DFT results

## TiPt2Al [P4/mmm], -3% biaxial strain in the (001) plane
vdW-DF3-opt2 results
density of states within about 0.2 eV of the Fermi level: 0.535 states/eV per atom
mean Fermi velocity: 4.435 10⁵ m/s
mean in-plane stress, positive in tension: -7.152 GPa

## BiLa4S4Sb [No. 123]
DFT-PBEsol results
energy of formation: -1.49 eV/atom

## wurtzite copper hydride, +1.2% biaxial strain in the (0001) plane
DFT (LDA) results
volume: 7.5 Å³/atom
experiment: unstrained CuH (P63mc): volume 8.36 Å³/atom (diffraction)

## CaI4K2 [No. 12]
HSEsol results
remark: doubtful
mean electron mass: 0.62 m_e